Calculated properties

Formula & Space group & Method & Plasma frequency ω$_{p}$ [eV] & v$_{F}$,rms [×10⁵ m/s] & λ × ρ$_{0}$ [×10⁻¹⁶ Ω m²] & ω$_{p}$,min [eV] & max. plasma freq. [eV] & ρ × λ (best axis) [×10⁻¹⁶ Ω m²] & experimental value \\
\hline
Mg$_{2}$RhAu$_{3}$ & No. 6 & DFT (r2SCAN) & 5.04 & 6.17 & 12.4 & 4.84 & 5.17 & 12.0 & - \\
niobium & No. 194 & DFT (r2SCAN) & 3.02 & 2.96 & 18.6 & 2.73 & 3.15 & 17.4 & Nb (Im-3m): plasma energy 7.91 eV (from infrared Drude fit, optical), product of resistivity and mean free path 3.72 10⁻¹⁶ Ω m² (the material constant of Mayadas et al.) \\